Simulation summary

crystal; space group; system; theory; remark; result; experiment
LuWAs3; R-3c; -; WC; -; density of states within about 0.2 eV of the Fermi level 0.627 states/eV per atom; -
hexagonal ordered W₀.₇₅Mo₀.₂₅O₂; P6̄m2; -; r2SCAN+rVV10; -; "density 9.491 g/cm³; mean distance to the nearest neighbour 2.031 Å; lattice constant a 2.809 Å; lattice constant c 19.86 Å; mean distance from the O site to its 3 nearest neighbours 2.031 Å"; -
trigonal In₃Te₂S; P3̄m1; -; PBEsol; -; density of states within about 0.2 eV of the Fermi level 0.460 states/eV per atom; -
SbVBr8; P2; -; LDA; -; volume 28.3 Å³/atom; -
cubic SnPtCuPd; F4̄3m; at 5 GPa; PBEsol; -; "lattice constant a 6.203 Å; density 13.46 g/cm³; mean distance to the nearest neighbour 2.686 Å; mean distance from the Pt site to its 8 nearest neighbours 2.686 Å"; -
rhombohedral ordered Sn₀.₆Ge₀.₄; R3̄m; -; rVV10; -; density of states within about 0.2 eV of the Fermi level 0.541 states/eV per atom; -
rhombohedral Bi2Se3; R-3m; at 3 GPa; HSE06; -; theoretical band gap 0.38 eV; Bi2Se3 (tetradymite type, R-3m) at ambient pressure: band gap = 0.28 eV
trigonal VWS₂Se₂; P3m1; +2.4% biaxial strain in the (0001) plane; rev-vdW-DF2; -; "density of states within about 0.2 eV of the Fermi level 0.341 states/eV per atom; spin polarisation near the Fermi level -54.86 %; largest spin moment on one atom 0.737 μB; energy relative to the unstrained cell 14.62 meV/atom; mean in-plane stress, positive in tension 5.048 GPa"; -
Ga3NAs2; P3m1; -; AM05; -; density of states within about 0.2 eV of the Fermi level 0.098 states/eV per atom; -
tetragonal WHfO₅; I4mm; -; PBEsol; -; formation energy -2.61 eV/atom; -
trigonal TaSi₄C₅; P3m1; +0.75% biaxial strain in the (0001) plane; r2SCAN; -; theoretical band gap 0.00 eV; -
cubic Zr₃PbO₄H₆; Fm3̄m; at 12 GPa; r2SCAN+rVV10; -; electron effective mass 1.07 m_e; -
rhombohedral ordered Cd₀.₄Zn₀.₆Se₀.₂Te₀.₈; R3m; at 2 GPa; PBEsol; -; theoretical smallest direct gap 0.567 eV; -
orthorhombic Ag₅PS₄I₂; Amm2; +1% biaxial strain in the (001) plane; PET-OMat-S (machine-learned potential); -; volume 25.0 Å³/atom; -
spinel magnesium orthogermanate; -; +1% biaxial strain in the (110) plane; PBEsol; doubtful; hole mass (harmonic mean over directions) 0.979 m_e; -
BiBr3; P63/m; -; PET-OMat-S (machine-learned potential); doubtful: it relaxed to a cell whose proportions differ from the given one's by over 8%; volume 44.5 Å³/atom; BiBr3 (C2/m): volume = 36.37 Å³/atom (diffraction)
monoclinic ordered Hf₀.₅Ti₀.₅NbN₂; P2/m; -; PBEsol; -; "lattice constant a 5.327 Å; lattice constant b 3.086 Å; lattice constant c 5.380 Å; density 9.317 g/cm³; mean distance to the nearest neighbour 2.161 Å; β of the conventional cell 109.3 °"; -
tetragonal Ru₂TaTi; P4/mmm; +2% biaxial strain in the (110) plane; AM05; -; "density of states within about 0.2 eV of the Fermi level 0.789 states/eV per atom; mean Fermi velocity 3.587 10⁵ m/s; energy relative to the unstrained cell 12.24 meV/atom; mean in-plane stress, positive in tension 6.627 GPa"; -
Mn2NiAuSb2; R3m; -; PBEsol; -; "lattice constant a 4.281 Å; lattice constant c 21.33 Å; density 8.961 g/cm³; mean distance to the nearest neighbour 2.550 Å; shortest distance from Mn to its first shell of neighbours 2.474 Å; longest distance from Mn to its first shell of neighbours 2.989 Å"; -
tetragonal As₂OTe₂; P4/nmm; -; r2SCAN+rVV10; doubtful; density of states within about 0.2 eV of the Fermi level 0.132 states/eV per atom; -
MgGeO3; C2/m; -2% biaxial strain in the (001) plane; revPBE+D3(BJ); -; hole mass (harmonic mean over directions) 2.886 m_e; -
tetragonal YSi₂NbO₈; I4̄m2; -; MACE-MPA-0+D3(BJ) (machine-learned potential); -; "elastic constant C44 73.80 GPa; Poisson's ratio (Hill average) 0.322; longitudinal speed of sound in a polycrystal 8.205 km/s; transverse speed of sound in a polycrystal 4.203 km/s; elastic Debye temperature 623.8 K"; -
trigonal ordered Cd₀.₅Hg₀.₅S₀.₅Se₀.₅; P3m1; -; PBEsol; -; formation energy -0.37 eV/atom; -
trigonal CuCo₂Ti; P3m1; -; EAM (force field); -; lowest optical phonon at the zone centre (negative if imaginary) 81.51 cm⁻¹; -
orthorhombic W₃NbSi₈; Cmmm; -; PBEsol; -; formation energy -0.48 eV/atom; -
InCuO; P4322; at 3 GPa; PBEsol; -; volume 16.9 Å³/atom; -
AgIn; P4/mmm; +3.6% biaxial strain in the (001) plane; LDA; -; volume 19.6 Å³/atom; -
cubic CoAgK₂F₆; Fm3̄m; +1% biaxial strain in the (001) plane, other dimensions held; PBEsol; doubtful: the cells may differ in a second way, such as a distortion that only some of them made, so their differences needn't come from the stated change; magnetic moment 0.34 μB/atom; -
BaNiSTe; Pmm2; -; PBE; -; density of states within about 0.2 eV of the Fermi level 0.586 states/eV per atom; -
CIPSe (CuInP₂Se₆); -; sheet; r2SCAN; -; electron affinity 4.27 eV; -
Li2Fe3B2; Pbam; -; PBE; -; magnetic moment 0.50 μB/atom; -
monoclinic copper cobalt tin selenide (Cu₂CoSnSe₄); C2; +3% biaxial strain in the (001) plane, other dimensions held; SevenNet-0 (machine-learned potential); -; "energy relative to the unstrained cell 14.62 meV/atom; mean in-plane stress, positive in tension 3.209 GPa"; -